Crystal & Symmetry & System & expt. & Theory & Remark & Result \\
\hline
Fr2BaCl4 & I4/mmm & on the lattice of Fr2PbCl4 & - & HISS & - & computed Eg^dir 6.407 eV \\
La2Ag3AuSi4 & C222 & - & - & PBEsol & - & D(E) averaged from about 0.2 eV below to about 0.2 eV above EF 0.250 states/eV per atom \\
BeAgAuSiS4 & I-4, No. 82 & - & - & r2SCAN & - & mean high-frequency relative permittivity 6.615; mean long-wavelength refractive index 2.572; birefringence Δn (ne − no) -0.095 \\
ordered Hf0.5Ti0.5Sn & P4/mmm, No. 123 & on the lattice of HfTiAl2 & - & optB88-vdW & - & D(E) averaged from about 0.2 eV below to about 0.2 eV above EF 0.478 states/eV per atom; Fermi-surface average of vF 5.222 10⁵ m/s \\
ScZn2NiB & P4/mmm, No. 123 & - & - & SevenNet-0 (machine-learned potential) & - & incompressibility 160 GPa \\
PbHgS2 & C2/m, No. 12 & - & - & r2SCAN+rVV10 & - & mean Hg-site bond distance (CN = 3) 2.734 Å \\
Pd3Cu5 & Cmmm & +2.4% uniaxial strain along [001], other dimensions held & - & r2SCAN & - & computed band gap 0.00 eV \\
La2GaSbTe6 & Cm, No. 8 & - & - & LDA & doubtful: the gap is so narrow that the bands may be inverted & effective mass of electrons 0.48 m_e \\
CaSnTe2 & P4/mmm & - & - & HSE06 & - & computed Eg^dir 0.655 eV \\
scheelite-type zirconium germanate & - & +1.5% biaxial strain in the (001) plane & unstrained ZrGeO4 (I41/a): highest zone-centre phonon 802 cm⁻¹ (powder, Raman spectroscopy) & PBEsol & without LO-TO splitting & highest Γ-point phonon frequency 742 cm⁻¹ \\
ordered Mo0.25W0.75 & Immm, No. 71 & - & - & HSEsol & - & volume 15.5 Å³ per atom \\
Y3LiCu2 & P4/mmm, No. 123 & - & - & HSE06 & - & D(E) averaged from about 0.2 eV below to about 0.2 eV above EF 0.519 states/eV per atom; Hill shear modulus 27.36 GPa; VRH-averaged elastic modulus E 68.82 GPa; elastic stiffness c11 92.53 GPa; elastic stiffness c12 30.62 GPa; elastic stiffness c13 32.64 GPa \\
NaLiZrSe3 & C2/m, No. 12 & +1.6% biaxial strain in the (001) plane & - & PET-MAD-S 1.6 (machine-learned potential) & - & strain-induced change in total energy 2.998 meV per atom; half-trace of the in-plane stress tensor (compression negative) 1.310 GPa \\
ordered Al0.8Ga0.2 & I4/m, No. 87 & - & - & PBEsol & without LO-TO splitting & highest Γ-point phonon frequency 296 cm⁻¹ \\
TaP & Pnma & - & TaP (I41md): highest zone-centre phonon 411 cm⁻¹ (single crystal, Raman at room temperature) & HSE06 & without LO-TO splitting & highest Γ-point phonon frequency 406 cm⁻¹ \\
Hf2CrN3 & Immm, No. 71 & - & - & PBEsol & - & volume 10.6 Å³ per atom \\
HfTaGa & Ima2, No. 46 & - & - & PBEsol & - & ρ(300 K) 36.0 μΩ cm \\
Ni2AuZn & Cmmm, No. 65 & - & - & PET-OMat-S (machine-learned potential) & - & enthalpy of formation -0.09 eV per atom \\
ordered In0.5Ga0.5P & Cmmm, No. 65 & at 1.5 GPa & - & r2SCAN+D3(BJ) & - & static relative permittivity 11.0 \\
zinc & Fm-3m, No. 225 & - & - & optB88-vdW & doubtful & Fermi-surface average of vF 14.46 10⁵ m/s \\
Na6AgAuO2 & P-6m2 & - & - & r2SCAN & without LO-TO splitting & highest Γ-point phonon frequency 510 cm⁻¹ \\
RuNiPt2 & Fm-3m, No. 225 & - & - & PET-OMat-S (machine-learned potential) & without LO-TO splitting & highest Γ-point phonon frequency 175 cm⁻¹ \\
LaRuIn5 & P4/mmm, No. 123 & - & - & HSE06 & - & incompressibility 75 GPa \\
Pt3Cu & I4/mmm, No. 139 & - & - & EAM (force field) & without LO-TO splitting & highest Γ-point phonon frequency 200 cm⁻¹ \\